formula & symmetry & measured & functional & formation enthalpy [eV/atom] \\
\hline
BiTeCl (bismuth tellurochloride) & P3m1 & BiTeCl (P63mc): formation enthalpy -165.2 kJ/mol (298 K, from decomposition vapour pressure data) & r2SCAN+D4 & -0.7 \\
rubidium lutetium gold bromide Rb2LuAuBr6 & I4/mmm & - & r2SCAN+rVV10 & -1.6 \\